Simulation summary

We ran PBEsol on Ga substituting for Al (site 1 of 2) in ordered Sc₀.₅Al₀.₅N (space group #164) (1 in 12) and found that its calculated max. energy gap near EF is 0.266 eV and its calculated E_gap (HOMO-LUMO) is 0.266 eV.
We ran HSE06 on Sb substituting for Te (site 2 of 3) in Mg4STe3 (space group P3m1) (1 in 12) (remark: doubtful: the cells may be in different spin or electronic states, so their differences needn't come from the stated change) and found that its calculated max. energy gap near EF is 1.386 eV, its M_tot per cell is 1 μB and its max. atomic spin moment ms is 0.321 μB.
When a neutral Se monovacancy (4-fold site) in CsYCdSe₃ (space group #63) (36-atom cell) is calculated with HSE06@PBE, the calculated max. energy gap near EF is 2.632 eV and the calculated E_gap (HOMO-LUMO) is 2.632 eV. As measured, CsYCdSe3 (Cmcm) has an optical gap of 2.54 eV (for light along the 11.1 Å axis, at an unstated temperature, by optical absorption, on a single crystal).
When a neutral S interstitial in molybdenum sulfoselenide (MoSeS) (space group #164) (under +3.6% of biaxial strain in the (0001) plane (on the ordered crystal's own axes), 24-atom cell) is calculated with r2SCANh (remark: doubtful: the cells may differ in a second way, such as a distortion that only some of them made, so their differences needn't come from the stated change), the calculated max. energy gap near EF is 0.393 eV and the calculated E_gap (HOMO-LUMO) is 0.393 eV. Experiment gives MoSeS (Janus 1H monolayer, P3m1) an optical gap of 1.75 eV (monolayer, 77 K, photoluminescence).
We ran PBE0@PBE on Pb substituting for Ga in a sheet of ordered Al₀.₅Ga₀.₅Cl₃ (1 in 4) and found that its calculated max. energy gap near EF is 3.059 eV, its calculated E_gap (HOMO-LUMO) is 1.473 eV, its M_tot per cell is 1 μB and its max. atomic spin moment ms is 0.198 μB.
We ran PBE on a neutral N vacancy (site 6 of 6) in Sn2Ge3SiN8 (space group Cm) (28-atom cell) and found that its calculated max. energy gap near EF is 1.149 eV and its calculated E_gap (HOMO-LUMO) is 0.000 eV.
When Ba substituting for Na in monoclinic caustic soda (25% Ba) is calculated with mBJ, the calculated max. energy gap near EF is 2.951 eV and the calculated E_gap (HOMO-LUMO) is 0.000 eV.
When zinc blende cadmium(II) telluride is calculated with PBEsol, the calculated max. energy gap near EF is 0.551 eV and the calculated E_gap (HOMO-LUMO) is 0.551 eV. Measurements on it find a band gap of 1.5 eV (bulk).
When a neutral O monovacancy in Ba₂ZrSnO₆ (space group #225) (40-atom cell) is calculated with B3LYP, the calculated max. energy gap near EF is 3.801 eV and the calculated E_gap (HOMO-LUMO) is 3.801 eV. Experiment gives undoped BaZr0.5Sn0.5O3 (alloy, Pm-3m) a band gap of 4.2 eV (UV-vis diffuse reflectance at room temperature).
We ran PBE+D3(BJ) on K substituting for Cs in ordered Cs₀.₂₅Rb₀.₇₅H (space group #221) (1 in 4) and found that its calculated max. energy gap near EF is 2.568 eV and its calculated E_gap (HOMO-LUMO) is 2.568 eV.
When Ga substituting for Si (next to 2 Ge and 2 Si) in SiGe (space group I-4m2) (1 in 15) is calculated with r²SCAN, the calculated max. energy gap near EF is 0.620 eV and the calculated E_gap (HOMO-LUMO) is 0.000 eV. Experimentally, Si0.5Ge0.5 (alloy, amorphous) has an optical gap of 1.43 eV (film, hydrogenated a-Si,Ge:H, about 50 at.% Ge, magnetron sputtered, Tauc plot).
We ran HSE06@PBE on Pb substituting for Bi in LaBiO3 (space group R3c) (1 in 6) and found that its calculated max. energy gap near EF is 2.916 eV, its calculated E_gap (HOMO-LUMO) is 0.839 eV, its M_tot per cell is 0.997 μB and its max. atomic spin moment ms is 0.184 μB.
When CsHClF (space group #46) is calculated with HSE06@PBE, the calculated max. energy gap near EF is 6.590 eV and the calculated E_gap (HOMO-LUMO) is 6.590 eV.
When neutral antisite Se on the Sn sublattice in HfSnS₂Se₂ (space group #6) (24-atom cell) is calculated with HSEsol, the calculated max. energy gap near EF is 0.967 eV and the calculated E_gap (HOMO-LUMO) is 0.967 eV.
When Nb substituting for Ti in pyrochlore La2Ti2O7 (space group Fd-3m) (1 in 8) is calculated with HSE03, the calculated max. energy gap near EF is 3.502 eV, the calculated E_gap (HOMO-LUMO) is 0.543 eV, the M_tot per cell is 1 μB and the max. atomic spin moment ms is 0.623 μB. Experiment gives undoped La2Ti2O7 (P21) an optical gap of 4.0 eV.
We ran PBEsol on a neutral In vacancy (site 3 of 4) in In2GaAlAs2P2 (space group P1) (32-atom cell) and found that its calculated max. energy gap near EF is 0.308 eV and its calculated E_gap (HOMO-LUMO) is 0.000 eV.
We ran PBEsol on Hg substituting for Ga in GaAl2N3 (space group P3m1) (1 in 4) and found that its calculated max. energy gap near EF is 1.611 eV and its calculated E_gap (HOMO-LUMO) is 0.000 eV. When GaAl2N3 (alloy, P63mc) is measured, the band gap is 4.87 eV (film, optical transmittance and reflectance).
We ran LDA on GaAl5As6 (space group P3m1) and found that its calculated max. energy gap near EF is 1.069 eV and its calculated E_gap (HOMO-LUMO) is 1.069 eV.
We ran mBJ on Se substituting for N in β-TaNO (space group P21/c) (1 in 8) and found that its calculated max. energy gap near EF is 2.325 eV and its calculated E_gap (HOMO-LUMO) is 0.000 eV. In experiments on undoped TaNO (P21/c), the band gap is 2.5 eV.
When Na2CdSiO4 (space group C2221) is calculated with LDA, the calculated max. energy gap near EF is 2.363 eV and the calculated E_gap (HOMO-LUMO) is 2.363 eV.
We ran HSE06 on ilmenite-type magnesium metastannate and found that its calculated max. energy gap near EF is 4.514 eV and its calculated E_gap (HOMO-LUMO) is 4.514 eV. In the lab, MgSnO3 (phase not stated) shows an optical gap of 3.38 eV (film, direct allowed, spray-deposited from 1:1 Mg:Sn solution, annealed at 500 C, Tauc plot).
When neutral antisite Sc on the Y sublattice (site 3 of 3) in Y₃Sc₂InN₆ (space group #6) (24-atom cell) is calculated with HSEsol, the calculated max. energy gap near EF is 1.554 eV and the calculated E_gap (HOMO-LUMO) is 1.554 eV.
We ran HSEsol on neutral antisite Cd on the Zn sublattice in ordered Cd₀.₅Zn₀.₅S₀.₅Se₀.₅ (space group #160) (28-atom cell) and found that its calculated max. energy gap near EF is 2.229 eV and its calculated E_gap (HOMO-LUMO) is 2.229 eV. As measured, Cd0.5Zn0.5S0.5Se0.5 (wurtzite, P63mc) has a band gap of 2.45 eV (film, 300 K, optical transmission).
When cubic BaZrO3 (space group Pm-3m) is calculated with HSE06, the calculated max. energy gap near EF is 4.482 eV and the calculated E_gap (HOMO-LUMO) is 4.482 eV. In the lab, it shows a band gap of 5.3 eV (cubic perovskite).